Computed values

When trigonal Al$_{2}$Ni$_{3}$PdTi$_{2}$ (P3m1, #156) is calculated with GGA-PBEsol, the volume per atom is 13.6 A^3/atom.
As measured, Mo2N (I41/amd) has a volume of 11.76 Å³/atom (diffraction). We ran WC on tetragonal dimolybdenum nitride (Mo$_{2}$N) (P4$_{2}$/mnm, #136) and found that its volume per atom is 12.3 A^3/atom.
We ran r²SCAN on tetragonal Al$_{2}$Au$_{5}$Ca$_{2}$ (P4/mmm, #123) and found that its volume per atom is 20.3 A^3/atom.
In experiments on AuVS2 (P63/mmc) at ambient pressure, the volume is 16.49 Å³/atom (diffraction). We ran PET-MAD-S 1.6 (machine-learned potential) on AuVS2 (R-3m) (at 10 GPa) and found that its volume per atom is 15.8 A^3/atom.
When monoclinic Bi$_{6}$S$_{2}$Te$_{7}$ (C2/m, #12) is calculated with GGA-PBEsol, the volume per atom is 32.2 A^3/atom.
We ran rev-vdW-DF2 on monoclinic CoI$_{3}$ (C2/m, #12) (+1.6% [010] uniaxial strain) and found that its volume per atom is 30.7 A^3/atom.
When rhombohedral Sn$_{6}$AuCu$_{3}$ (R$\bar{3}$m, #166) (-3% [0001] uniaxial strain) is calculated with PET-MAD-S 1.6 (machine-learned potential), the volume per atom is 21.5 A^3/atom.
We ran BLYP on tetragonal Zn$_{4}$HfSc$_{3}$ (P4/mmm, #123) and found that its volume per atom is 19.3 A^3/atom.
We ran LDA on tetragonal InNi$_{2}$U$_{2}$ (P4/mbm, #127) and found that its volume per atom is 17.7 A^3/atom.
When orthorhombic SnCu$_{2}$SeTe$_{2}$ (Cmc2$_{1}$, #36) is calculated with r²SCAN, the volume per atom is 26.9 A^3/atom.
We ran SevenNet-0 (machine-learned potential) on tetragonal Ti$_{4}$O$_{5}$ (I4/m, #87) (-1% (001) biaxial strain) and found that its volume per atom is 10.1 A^3/atom.
We ran r2SCAN+rVV10 on YbCo2Ga2 (I4/mmm) and found that its volume per atom is 15.6 A^3/atom.
As measured, C6H8N3O5Re (P-1) at ambient pressure has a volume of 10.56 Å³/atom (292 K, diffraction). We ran HSE06+D3(BJ) on triclinic C$_{6}$H$_{8}$N$_{3}$O$_{5}$Re (P$\bar{1}$, #2) (at 2 GPa) and found that its volume per atom is 9.2 A^3/atom.
When orthorhombic W$_{5}$Ti$_{2}$ (Fmmm, #69) is calculated with EAM (force field), the volume per atom is 16.4 A^3/atom.
When trigonal HgZnMg$_{4}$As$_{4}$ (P3m1, #156) is calculated with r²SCAN, the volume per atom is 20.8 A^3/atom.
We ran SevenNet-l3i5 (machine-learned potential) on cubic MnK$_{2}$I$_{6}$ (Fm$\bar{3}$m, #225) and found that its volume per atom is 39.2 A^3/atom.
We ran GGA-PBEsol on monoclinic Bi$_{3}$As$_{5}$Te$_{6}$ (Pm, #6) and found that its volume per atom is 28.2 A^3/atom.
When IrNi11 (P-62m) is calculated with GGA-PBEsol, the volume per atom is 10.8 A^3/atom.
When monoclinic Sn$_{3}$Se$_{3}$S$_{2}$Te (Cm, #8) is calculated with rev-vdW-DF2, the volume per atom is 26.3 A^3/atom.
When Cd2SnHg3Te6 (Cm) (at 4 GPa) is calculated with GGA-PBEsol, the volume per atom is 26.0 A^3/atom.
When trigonal Pb$_{4}$Ni$_{3}$Pt$_{2}$ (P3m1, #156) is calculated with r2SCAN+SOC, the volume per atom is 18.9 A^3/atom.
We ran SevenNet-0 (machine-learned potential) on orthorhombic Zr$_{2}$CaSrO$_{6}$ (Pmn2$_{1}$, #31) and found that its volume per atom is 13.8 A^3/atom.
In the lab, CdTe (F-43m) shows a volume of 34.01 Å³/atom (diffraction). We ran WC on hexagonal cadmium(II) telluride and found that its volume per atom is 33.9 A^3/atom.
When SrMgPd2Cd (I-4m2) is calculated with LDA, the volume per atom is 21.0 A^3/atom.
We ran r²SCAN on monoclinic RuTl$_{2}$Cl$_{2}$Br$_{4}$ (C2/m, #12) (-2.25% (010) biaxial strain) and found that its volume per atom is 28.5 A^3/atom.
We ran GGA-PBEsol on triclinic ZrTeSe (P1, #1) (67% unlike-species pairs, P1 ordering) and found that its volume per atom is 23.3 A^3/atom.
We ran PET-MAD-S 1.6 (machine-learned potential) on monoclinic AlScCuSe$_{2}$Te$_{2}$ (C2, #5) and found that its volume per atom is 28.1 A^3/atom.
When trigonal ZnMgO$_{2}$ (P3m1, #156) (-1.5% [11$\bar{2}$0] uniaxial strain) is calculated with GGA-PBEsol, the volume per atom is 11.8 A^3/atom.
When tetragonal Ti$_{2}$ZrMoO$_{8}$ (P422, #89) (at 3 GPa) is calculated with r²SCAN, the volume per atom is 10.1 A^3/atom.
When orthorhombic MoWTa$_{6}$ (Fmmm, #69) is calculated with MACE-MPA-0 (machine-learned potential), the volume per atom is 17.7 A^3/atom.
We ran PET-MAD-S 1.6 (machine-learned potential) on tetragonal AlPb$_{4}$Ca$_{5}$ (P4/mmm, #123) (at 0.5 GPa) (remark: doubtful: it relaxed to a cell whose proportions differ from the given one's by over 8%) and found that its volume per atom is 28.6 A^3/atom.
We ran PET-OMat-S (machine-learned potential) on monoclinic Al$_{2}$Sn$_{6}$PN (C2/m, #12) and found that its volume per atom is 22.6 A^3/atom.